Calculated properties

Hg2MoO3(SeO3) in No. 57
functional: the Bethe-Salpeter equation (on r²SCAN's bands)
BSE-calculated electron–hole binding energy of the lowest-lying spin-singlet exciton: 0.460 eV
energy offset ΔE of the lowest optically bright exciton from the lowest singlet state: 20 meV
energy spacing from the lowest singlet exciton (S1) to the first nondark one: 0.000 meV
exciton singlet–triplet splitting: 250.1 meV

Hf2In in No. 140
functional: r²SCAN
cell volume per atom: 22.3 Å³ per atom

Sr2Ca2Al15 in No. 166
functional: r²SCAN
mass per unit volume: 2.84 g/cm³
decomposition energy (negative if stable): 116 meV atom⁻¹
cohesive energy of the solid: 3.38 eV atom⁻¹
N(EF): 0.48 per eV per atom

InAl7N8 in Cm
functional: r²SCAN
mass per unit volume: 3.92 g/cm³
decomposition energy (negative if stable): 46 meV atom⁻¹
cohesive energy of the solid: 5.51 eV atom⁻¹

K4SiO4 (potassium orthosilicate) in No. 14
functional: r²SCAN+rVV10
cell volume per atom: 17.1 Å³ per atom
experiment: volume = 17.59 Å³/atom (diffraction)

MnFe8 in No. 139
functional: r²SCAN
largest site-resolved magnetic moment: 3.12 μ_B
saturation magnetization: 0.00 T
magnitude of the spin polarisation of the Fermi-level density of states: 0.00 %
energy of the lowest non-ferromagnetic order relative to the ferromagnetic state: -20 meV per magnetic atom

(0001)-oriented BiSb2Te4 surface in No. 166
functional: r²SCAN+rVV10
surface energy σ: 0.19 J/m²

Sc16Cu32Ga15Ge in Im-3m
functional: r²SCAN
formation energy per atom: -0.40 eV atom⁻¹

CuC3N3H4Br in No. 2
functional: HSE
calculated VBM–CBM gap: 3.87 eV

RbZnScSe3 in No. 63
functional: HSE
calculated minimum vertical gap between the valence and conduction bands: 2.68 eV
calculated SOC-corrected band gap: 2.52 eV

Sr3PdAs2 in No. 62, silver interstitial defect (Ag(i))
functional: r²SCAN+rVV10, against HSE06's band edges
EC − ED: 0.14 eV
energy separation between the deepest defect level and the nearest band edge: 0.14 eV

(11-1)-oriented Ca2AgSbO6 surface in No. 11
functional: r²SCAN+rVV10
remark: may be polar
surface energy σ: 1.38 J/m²